HSE06 gives Ba$_3$SrO$_4$ [Pm$\bar{3}$m] (+4.5% shear deformation between [110] and [001]) a calculated smallest direct gap of 3.434 eV.
HSE06 predicts that Al$_7$As$_2$Sb$_5$ [R3m] has a calculated smallest direct gap of 1.121 eV.
HSE06 predicts that MgHg3ZnTe5 [R3m] (-2.4% uniaxial strain along [11-20]) has a calculated smallest direct gap of 0.466 eV.
GW (G₀W₀@HSE06) gives SnSi$_7$ [Cm] (biaxially strained by -0.8% in the (001) plane) a calculated smallest direct gap of 1.183 eV.
In the lab, MgO (Fm-3m) shows a band gap of 7.8 eV. HSE06 predicts that MgO [R3m] has a calculated smallest direct gap of 5.231 eV.
HSE06 gives SrLaNS [R3m] (constrained to the CaLaNS lattice) a calculated smallest direct gap of 2.469 eV.
r2SCAN+rVV10 gives Be2HgSSe2 [Cmc21] a calculated smallest direct gap of 2.315 eV.
r2SCAN+rVV10 predicts that Ga2SeS [R3m] (+1% uniaxial strain along [1-100]) has a calculated smallest direct gap of 1.512 eV.
HSE06 predicts that Zn$_4$Se$_3$Te [R3m] has a calculated smallest direct gap of 1.493 eV.
HSE06 gives TlLiZn3O4 [Cm] a calculated smallest direct gap of 2.976 eV.
PBEsol+D3(BJ) gives CdI2-type SiS$_2$ (+1% strain applied along the [11$\bar{2}$0] axis) a calculated smallest direct gap of 1.931 eV.
evGW0@r2SCAN gives SbBr$_3$ [P$\bar{1}$] (at a pressure of 1 GPa) a calculated smallest direct gap of 3.198 eV.
In the lab, unstrained CsCdCl3 (P63/mmc) shows an optical gap of 4.75 eV (optical absorption). PBEsol+D3 predicts that cubic CsCdCl$_3$ (biaxially strained by +4.5% in the (001) plane, cell otherwise fixed) has a calculated smallest direct gap of 1.960 eV.
DD-RSH-CAM gives CaMg$_5$Se$_6$ [C2/m] (at a pressure of 4 GPa) a calculated smallest direct gap of 3.976 eV.
HSE06+D3(BJ) gives In$_3$AlS$_6$ [Cm] (constrained to the In$_3$AlSe$_6$ lattice) a calculated smallest direct gap of 2.013 eV.
HISS gives Ag$_2$CS$_3$ [P2$_1$/m] a calculated smallest direct gap of 1.547 eV.
HSE12s predicts that InAl$_3$PSb$_3$ [R3m] has a calculated smallest direct gap of 0.982 eV and a hole eff. mass (directional harmonic avg.) of 0.204 mₑ.
HSE06 gives Cs$_2$SeI$_4$ [I4/mmm] (biaxially strained by -3% in the (001) plane) a calculated smallest direct gap of 2.355 eV.
GW (G₀W₀@HSE06) predicts that Li$_3$AgCl$_4$ [R3m] has a calculated smallest direct gap of 5.545 eV.
rSCAN gives VTaO5 [C2/c] a calculated smallest direct gap of 2.948 eV.
HSE06 predicts that Rb$_2$SiP$_2$ [Ibam] (constrained to the K$_2$SiP$_2$ lattice) has a calculated smallest direct gap of 2.658 eV.
HSE06 gives half-Heusler HfPtGe [F$\bar{4}$3m] a calculated smallest direct gap of 2.089 eV.
DD-r2SCANH gives RbAlC$_2$O$_6$ [R$\bar{3}$] (constrained to the KAlC$_2$O$_6$ lattice) a calculated smallest direct gap of 9.243 eV.
HSE06 gives MgZnS$_2$ [R$\bar{3}$m] a calculated smallest direct gap of 3.322 eV.
GW (G₀W₀@PBE) gives CsRbHCl [R3m] a calculated smallest direct gap of 5.734 eV.
r2SCAN gives NaInCl4 [I-4] a calculated smallest direct gap of 4.353 eV.
HSE06 predicts that BaSr3Mg2As4 [Cm] (-0.75% uniaxial strain along [001]) has a calculated smallest direct gap of 1.715 eV.
HSE06 gives InGa2AlP4 [P-42m] a calculated smallest direct gap of 2.246 eV.
WC gives AuBr [Cmme] a calculated smallest direct gap of 1.597 eV.
LAK gives Ag$_3$AuS$_2$ [R$\bar{3}$m] a calculated smallest direct gap of 1.979 eV.
AM05 predicts that MoN$_2$ [P6$_3$/mmc] (-2.4% strain applied along the [11$\bar{2}$0] axis) has a calculated smallest direct gap of 1.332 eV.
PBEsol gives InGa$_6$P$_7$ [I$\bar{4}$m2] (constrained to the InGa$_6$As$_7$ lattice) a calculated smallest direct gap of 0.634 eV.